Computed values

Compound & Symmetry & System & Method & Cell volume per atom [Å3/atom] & experimental value \\
\hline
CuAl$_8$ intermetallic & I4/mmm, #139 & - & WC & 15.6 & - \\
GaScB2N4 & I-4m2 & - & PBEsol & 9.6 & - \\
Mg$_2$Zn$_2$S$_3$Te & Pmmm, #47 & - & PET-OMat-S (machine-learned potential) & 19.4 & - \\
La2BiTe & Cmme & - & LDA & 33.5 & - \\
gold chloride (AuCl$_3$) & P2$_1$/c, #14 & - & HSE06+D3 & 28.5 & volume = 26.81 Å³/atom (diffraction) \\
SnAlBa$_2$P & #11 & - & r²SCAN & 35.4 & - \\
Pd$_2$CuSn intermetallic & P4/mmm, #123 & - & rMS-RPBEl & 15.3 & - \\
HfTiSe$_2$Te$_2$ & Cm, #8 & - & rVV10 & 27.1 & - \\
iron silicide (FeSi$_5$) & I4/mcm, #140 & (001)-plane biaxial strain: -2% & PBEsol & 12.5 & - \\
Ni2In-type MnFeGe & P6$_3$/mmc, #194 & [1$\bar{1}$00] axis strained uniaxially by +3% & r²SCAN & 13.1 & - \\
LaYNi$_4$Ga$_2$ intermetallic & P$\bar{6}$m2, #187 & (0001)-plane biaxial strain: +1.2% & PBEsol & 17.0 & - \\
Y2AgCd & P4/mmm & +2.4% biaxial strain in the (001) plane & PBEsol & 24.4 & - \\
In3GaAs2Sb2 & Pmm2 & -1% uniaxial strain along [010] & LDA & 29.1 & - \\
VTeS & P2/m, #10 & ferromagnetic configuration & r²SCAN+D3(BJ) & 21.4 & - \\
SiGe & P$\bar{4}$m2, #115 & (100)-plane biaxial strain: +0.5% & PBEsol & 21.6 & - \\
cristobalite-type GeO$_2$ & P4$_1$2$_1$2, #92 & - & HSE06 & 15.6 & GeO2 (P42/mnm): volume = 9.26 Å³/atom (diffraction) \\